Calculated properties

Rb2Te5 [C2/m] / r²SCAN+rVV10 / cell volume per atom 38.9 Å³ per atom
CaSrSb [#139], spin-restricted / DFT (r2SCAN) / cell volume per atom 34.6 Å³ per atom
Co2Ni3Zn5 [P4mm] / DFT (r2SCAN) / cell volume per atom 11.8 Å³ per atom
AgMg2InTe4 [P-42m] / HSEsol / cell volume per atom 32.9 Å³ per atom
Tl2GeMoF6 [Fm-3m] / r²SCAN+U / cell volume per atom 19.0 Å³ per atom
Hf$_2$Be$_3$O$_7$ [#113] / DFT (r2SCAN) / cell volume per atom 9.1 Å³ per atom
Fe$_4$Na$_3$As$_4$ [#99] / DFT (r2SCAN) / cell volume per atom 20.1 Å³ per atom
ZnNa$_2$S$_2$ [#72] / DFT (PBEsol) / cell volume per atom 20.6 Å³ per atom
Sn$_4$Ir$_3$Sr [#123] / DFT (r2SCAN) / cell volume per atom 22.0 Å³ per atom
GaAuCl$_4$ [#12] / rev-vdW-DF2 / cell volume per atom 28.4 Å³ per atom
TiOsIrGa [F-43m] / DFT (r2SCAN) / cell volume per atom 14.1 Å³ per atom
CoCsCl$_4$ [#88] / r²SCAN+U+rVV10 / cell volume per atom 32.5 Å³ per atom
AlInLa$_2$O$_6$ [#148] / DFT (r2SCAN) / cell volume per atom 12.4 Å³ per atom
PtMnNa$_4$S$_4$ [#72] / DFT (r2SCAN) / cell volume per atom 22.2 Å³ per atom
MoK$_2$O$_4$ [#227] / hybrid DFT (HSE06) / cell volume per atom 17.8 Å³ per atom [experimental value: MoK2O4 (C2/m): volume = 18.21 Å³/atom (diffraction)]
Ni$_7$Ta$_2$Ti$_4$ [#166] / DFT (r2SCAN) / cell volume per atom 13.2 Å³ per atom
Na2AgAuS2 [C2/c] / DFT (PBEsol) / cell volume per atom 22.4 Å³ per atom
Sb$_2$Se$_2$S [#11] / DFT (r2SCAN) / cell volume per atom 28.4 Å³ per atom
Zn$_2$Rh$_2$BaB [#123] / DFT (r2SCAN) / cell volume per atom 17.8 Å³ per atom
LaNI [#12] / DFT (r2SCAN) / cell volume per atom 27.6 Å³ per atom
MoAlYO$_6$ [#4] / DFT (PBE) / cell volume per atom 15.8 Å³ per atom
AlLi$_3$N$_2$ [#122] / DFT (PBE) / cell volume per atom 9.0 Å³ per atom [experimental value: AlLi3N2 (Ia-3): volume = 8.87 Å³/atom (diffraction)]
SnAlTa$_6$ [#200] / DFT (PBE) / cell volume per atom 18.3 Å³ per atom
MnSrLi$_3$N$_3$ [#148] / DFT (PBE) / cell volume per atom 11.7 Å³ per atom [experimental value: volume = 11.82 Å³/atom (diffraction)]
SnThI$_6$ [#163] / r²SCAN+rVV10 / cell volume per atom 43.4 Å³ per atom
inverse perovskite SnLa$_3$N / DFT (r2SCAN) / cell volume per atom 26.7 Å³ per atom
double perovskite OsScBa$_2$O$_6$ / DFT (r2SCAN) / cell volume per atom 13.6 Å³ per atom
RbNiSe$_2$H [#11] / DFT (r2SCAN) / cell volume per atom 25.0 Å³ per atom
Ir$_6$ZrPa [#123] / DFT (r2SCAN) / cell volume per atom 16.1 Å³ per atom
monoclinic Nb$_2$TiO$_7$ / DFT (r2SCAN) / cell volume per atom 13.4 Å³ per atom
chalcopyrite AgTlTe$_2$ / DFT (r2SCAN) / cell volume per atom 35.3 Å³ per atom [experimental value: AgTlTe2 (I-4m2): volume = 29.23 Å³/atom (diffraction)]
Cu$_3$Cs$_4$F$_8$ [#71] / DFT (PBE) / cell volume per atom 24.1 Å³ per atom